- ordered Sn1.5Si3.5C in P3m1, under 8 GPa: DFT-PBE D(E) averaged from about 0.4 eV below to about 0.4 eV above EF 0.244 states/eV per atom
- SnSi6Ge7 in C2, +1% biaxial strain parallel to (100), zero out-of-plane strain: HSE06@PBE theoretical direct gap Eg,dir 1.348 eV
- HgZnRb4Cl8 in Pm: vdW-DF-cx formation energy per atom -1.8 eV per atom
- PdS2 in P6_3/mmc: SCAN (remark: doubtful: it includes the strain energy of another functional's geometry) total-energy difference E − E_Pbca 397.2 meV/atom
- ordered Ga0.5Al0.5N in P3m1, ordered P3m1 structure with 33% unlike-atom pairs: DFT-PBEsol formation energy per atom -1.1 eV per atom
- SnFe3 in Fm-3m: WC net spin moment 1.5 μB/atom [measured: SnFe3 (P63/mmc): saturation moment per atom = 1.7 μB (single crystal, 2 K, SQUID magnetometry)]
- VSSe, two-dimensional crystal: PBE+U net spin moment 0.3 μB/atom
- AgSbSe2 in P4/mmm, -0.75% axial strain in the [110] direction: DFT (LDA) D(E) averaged from about 0.2 eV below to about 0.2 eV above EF 0.279 states/eV per atom, average vF 4.346 10⁵ m/s, strain energy Es 0.554 meV/atom, axial stress under uniaxial loading (tensile positive) -0.988 GPa